In the lab, unstrained InAs (F-43m) shows a Poisson's ratio of 0.282 (isotropic average of measured elastic constants), a longitudinal speed of sound of 4.35 km/s, a transverse speed of sound of 2.35 km/s and a Debye temperature of 249 K (bulk value). When rock-salt InAs [Fm-3m] (constrained to the InP lattice) is calculated with DFT (PBEsol), the C44 is 19.35 GPa, the Poisson's ratio (Hill) is 0.349, the longitudinal wave speed cL in a polycrystal is 4.688 km/s, the aggregate shear-wave velocity VS is 2.260 km/s and the Debye temperature from elastic constants is 277.4 K.
We ran MACE-MPA-0 (machine-learned potential) on intermetallic RuNi3Cu3 [I4mm] and found that its C44 is 107.1 GPa, its Poisson's ratio (Hill) is 0.332, its longitudinal wave speed cL in a polycrystal is 5.373 km/s, its aggregate shear-wave velocity VS is 2.693 km/s and its Debye temperature from elastic constants is 394.2 K.
We ran PET-OMat-S (machine-learned potential) on Pd7AlGe2 (palladium aluminum germanide) [I4/mmm] and found that its C44 is 58.95 GPa, its Poisson's ratio (Hill) is 0.345, its longitudinal wave speed cL in a polycrystal is 4.770 km/s, its aggregate shear-wave velocity VS is 2.322 km/s and its Debye temperature from elastic constants is 308.0 K.
We ran PET-OMat-S (machine-learned potential) on Ti2Pt3Rh3 [R-3m] and found that its C44 is 126.5 GPa, its Poisson's ratio (Hill) is 0.256, its longitudinal wave speed cL in a polycrystal is 5.484 km/s, its aggregate shear-wave velocity VS is 3.140 km/s and its Debye temperature from elastic constants is 423.7 K.
When intermetallic MnNi2Bi [P4/mmm] is calculated with PET-OMat-S (machine-learned potential), the C44 is 47.89 GPa, the highest zone-center phonon frequency of the computed cell is 196.7 cm-1, the Poisson's ratio (Hill) is 0.330, the longitudinal wave speed cL in a polycrystal is 3.187 km/s, the aggregate shear-wave velocity VS is 1.605 km/s and the Debye temperature from elastic constants is 216.9 K.
We ran MACE-MPA-0 (machine-learned potential) on intermetallic CrIr4 [I4/m] and found that its C44 is 238.6 GPa, its Poisson's ratio (Hill) is 0.261, its longitudinal wave speed cL in a polycrystal is 5.735 km/s, its aggregate shear-wave velocity VS is 3.263 km/s and its Debye temperature from elastic constants is 447.3 K.
We ran SevenNet-l3i5 (machine-learned potential) on intermetallic TiMnPd6 [P4/mmm] (at 10 GPa) and found that its C44 is 98.28 GPa, its Poisson's ratio (Hill) is 0.345, its longitudinal wave speed cL in a polycrystal is 5.464 km/s, its aggregate shear-wave velocity VS is 2.656 km/s and its Debye temperature from elastic constants is 364.8 K.
When Pt4Ag3 [R3] is calculated with EAM (force field), the C44 is 52.52 GPa, the Poisson's ratio (Hill) is 0.377, the longitudinal wave speed cL in a polycrystal is 4.184 km/s, the aggregate shear-wave velocity VS is 1.861 km/s and the Debye temperature from elastic constants is 252.6 K.
When intermetallic TaCo2Ga [P4/mmm] is calculated with PET-OMat-S (machine-learned potential), the C44 is 84.67 GPa, the Poisson's ratio (Hill) is 0.342, the longitudinal wave speed cL in a polycrystal is 4.821 km/s, the aggregate shear-wave velocity VS is 2.364 km/s and the Debye temperature from elastic constants is 333.1 K.
We ran MACE-MPA-0 (machine-learned potential) on Li2ZnSnS4 (lithium zinc tin sulfide) [P-42c] and found that its C44 is 31.26 GPa, its Poisson's ratio (Hill) is 0.283, its longitudinal wave speed cL in a polycrystal is 4.608 km/s, its aggregate shear-wave velocity VS is 2.533 km/s and its Debye temperature from elastic constants is 301.2 K.
In experiments on K (Im-3m), the C44 is 1.88 GPa (single crystal, 298 K, adiabatic) and the Poisson's ratio is 0.35 (bcc, polycrystal, derived from measured elastic moduli). When bcc K is calculated with WC, the C44 is 2.79 GPa and the Poisson's ratio (Hill) is 0.337.
When Ba3Tb2O5Cl2 [I4/mmm] is calculated with SevenNet-l3i5 (machine-learned potential), the C44 is 19.90 GPa, the Poisson's ratio (Hill) is 0.297, the longitudinal wave speed cL in a polycrystal is 4.184 km/s, the aggregate shear-wave velocity VS is 2.249 km/s and the Debye temperature from elastic constants is 270.4 K.
We ran DFT (PBEsol) on LiPbBr3 (lithium lead bromide) [Pm-3m] and found that its C44 is 1.70 GPa and its Poisson's ratio (Hill) is 0.360.
When Ti3GaN2 (titanium gallium nitride) [P63/mmc] is calculated with MACE-MPA-0 (machine-learned potential), the C44 is 125.9 GPa, the Poisson's ratio (Hill) is 0.232, the longitudinal wave speed cL in a polycrystal is 7.777 km/s, the aggregate shear-wave velocity VS is 4.593 km/s and the Debye temperature from elastic constants is 662.7 K.
When SnSi4 [I41/amd] is calculated with GFN1-xTB (tight binding), the C44 is 40.63 GPa, the Poisson's ratio (Hill) is 0.310, the empirically predicted hardness HV is 5.311 GPa, the longitudinal wave speed cL in a polycrystal is 6.275 km/s, the aggregate shear-wave velocity VS is 3.295 km/s and the Debye temperature from elastic constants is 382.0 K.
When CeNiAs2 (cerium nickel arsenide) [P4/nmm] is calculated with PET-OMat-S (machine-learned potential), the C44 is 66.15 GPa, the Poisson's ratio (Hill) is 0.268, the longitudinal wave speed cL in a polycrystal is 4.640 km/s, the aggregate shear-wave velocity VS is 2.611 km/s and the Debye temperature from elastic constants is 324.2 K.